Calculated properties

When tetragonal P₂O₂Se (#139) is calculated with MACE-MPA-0 (machine-learned potential), the volume per atom is 14.1 Å³/atom. We ran PET-OMat-S (machine-learned potential) on tetragonal NaTlCl₂ (#123) (remark: without LO-TO splitting) and found that its highest optical phonon frequency at Γ is 178 cm^-1. We ran PBE+U on Rb2Mn3SnF12 (R-3m) and found that its magnetic moment is 0.28 μB per atom. We ran r2SCAN+D3(BJ) on a free-standing 2D crystal of BN and found that its electron affinity is 0.80 eV. We ran MACE-MPA-0 (machine-learned potential) on PtSn4 (Ccce) (-1.5% biaxial strain in the (001) plane) and found that its volume per atom is 24.1 Å³/atom. Experimentally, unstrained PtSn4 (Ccce) has a volume of 23.39 Å³/atom (diffraction). When cubic Ir₂TiLi (#225) is calculated with PET-OMAD-S (machine-learned potential), the heat of formation is -0.64 eV atom⁻¹. We ran r2SCAN on CdCl2 (P42/mnm) and found that its hole eff. mass (directional harmonic avg.) is 1.708 m0. When a free-standing 2D crystal of ordered W₀.₅Mo₀.₅S₂ (+3% in-plane uniaxial strain perpendicular to the shortest lattice vector) is calculated with HSE06@PBE, the electron affinity is 3.80 eV. When tetragonal HfAl₂BaO₆ (#121) is calculated with PBEsol, the heat of formation is -3.02 eV atom⁻¹. We ran SevenNet-l3i5 (machine-learned potential) on bcc Fe (#229) and found that its GH is 56.68 GPa, its Young's modulus E in the Hill approximation is 143.7 GPa, its elastic constant C11 is 134.7 GPa, its elastic constant C12 is 87.26 GPa, its elastic constant C44 is 100.2 GPa and its isotropic Poisson ratio (VRH) is 0.268. In the lab, it shows a shear modulus of 82 GPa (α bcc), a Young's modulus of 210 GPa (99% Fe), a C11 of 231.4 GPa (bcc, single crystal, 298 K), a C12 of 135 GPa (α, single crystal, 298 K), a C44 of 116 GPa (α (ferrite), single crystal) and a Poisson's ratio of 0.29 (polycrystal, 295 K). We ran PBEsol on cubic perovskite AlYO₃ and found that its bulk modulus B0 is 214 GPa. In experiments on AlYO3 (Pnma), the bulk modulus is 192 GPa (isothermal equation of state from diffraction to 8.8 GPa). When trigonal SnGa₂CdO₆ (#164) is calculated with r2SCAN+rVV10 (remark: doubtful: it includes the strain energy of another functional's geometry), the heat of formation is -1.80 eV atom⁻¹. We ran rev-vdW-DF2 on GeBiSb3Te7 (P3m1) (+3% biaxial strain in the (0001) plane) and found that its unit-cell parameter a is 4.455 Å, its cell length c is 22.98 Å, its ρ is 6.476 g/cc, its average nearest-neighbor distance ⟨dNN⟩ is 3.076 Å, its d_min(Te–first shell) is 3.043 Å and its maximum distance from Te to its first-shell neighbors is 3.286 Å. We ran PET-OMAD-S (machine-learned potential) on rhombohedral MgGePAs (#160) and found that its heat of formation is -0.08 eV atom⁻¹. We ran SevenNet-l3i5 (machine-learned potential) on hexagonal V₃Ta₂C₅ (#187) and found that its lowest zone-center optical phonon frequency (negative if imaginary) is 57.20 cm^-1. We ran r2SCAN on orthorhombic AlIn₂Sb₃ (#20) and found that its theoretical band gap Eg is 0.66 eV. We ran PET-OMAD-S (machine-learned potential) on rhombohedral Ga₇N₄As₃ (#160) and found that its lowest zone-center optical phonon frequency (negative if imaginary) is 39.29 cm^-1. When trigonal ordered In₀.₃₇₅Sc₀.₆₂₅N (#156) (lattice fixed to that of In₃Ga₅N₈) is calculated with r2SCAN, the theoretical band gap Eg is 1.62 eV. When hexagonal Al₃Ir₂Mn₃ (#187) ([0001] axis strained uniaxially by -2%) is calculated with PBE, the volume per atom is 15.0 Å³/atom. We ran PBE on Ta2TiVC4 (Pmmm) (+0.8% biaxial strain in the (010) plane) and found that its density of states within about 0.2 eV of the Fermi energy is 0.381 states/eV per atom. We ran r2SCAN+D3(BJ) on cubic Os₄YSb₁₂ (#204) and found that its heat of formation is -0.19 eV atom⁻¹. When hexagonal HfSiO₄ (#187) (biaxially strained by +2% in the (101̄0) plane) is calculated with WC, the volume per atom is 23.6 Å³/atom. Measurements on unstrained HfSiO4 (I41/amd) find a volume of 10.73 Å³/atom (diffraction). When TiHfCO (R3m) (on the lattice of TiHfCN) is calculated with PBEsol, the in-plane ρλ product is 8.145 10⁻¹⁶ Ω m² and the ρλ product along [001] is 21.87 10⁻¹⁶ Ω m². When Sn2Ge2SSeTe2 (Pm) is calculated with PBEsol0, the theoretical lowest direct bandgap is 1.193 eV. When antiperovskite GaCo₃N is calculated with PET-OMat-S (machine-learned potential), the GH is 84.08 GPa, the Young's modulus E in the Hill approximation is 219.4 GPa, the elastic constant C11 is 339.1 GPa, the elastic constant C12 is 111.4 GPa, the elastic constant C44 is 68.53 GPa and the isotropic Poisson ratio (VRH) is 0.305. We ran PET-OMat-S (machine-learned potential) on hexagonal Sn₃Mn₆ScSi₃ (#187) (remark: without LO-TO splitting) and found that its highest optical phonon frequency at Γ is 337 cm^-1. When a free-standing 2D crystal of InSb₃Te₆ is calculated with PBEsol, the heat of formation is -0.11 eV atom⁻¹. We ran MACE-MPA-0 (machine-learned potential) on monoclinic ordered Sc₀.₆₂₅Al₀.₃₇₅N (#10) (ordered Pm structure with 54% unlike-atom pairs) and found that its heat of formation is -1.57 eV atom⁻¹. When rhombohedral PbHfZn₂O₆ (#146) is calculated with optB86b-vdW (remark: doubtful), the hole eff. mass (directional harmonic avg.) is 3.316 m0. When orthorhombic Sn₃AuLa₂Si₃ (#38) (at 1 GPa) is calculated with vdW-DF-C09, the density of states within about 0.2 eV of the Fermi energy is 0.300 states/eV per atom. When orthorhombic Pb₃Mg₂S₄Se (#44) is calculated with PBEsol, the hole eff. mass (directional harmonic avg.) is 0.369 m0. We ran SevenNet-0 (machine-learned potential) on Pb4C3Ge (P-4m2) (+1% biaxial strain in the (001) plane) (remark: doubtful: it relaxed to a cell whose proportions differ from the given one's by over 8%) and found that its strain energy is 0.765 meV atom⁻¹ and its mean biaxial stress (tension positive) is 0.530 GPa.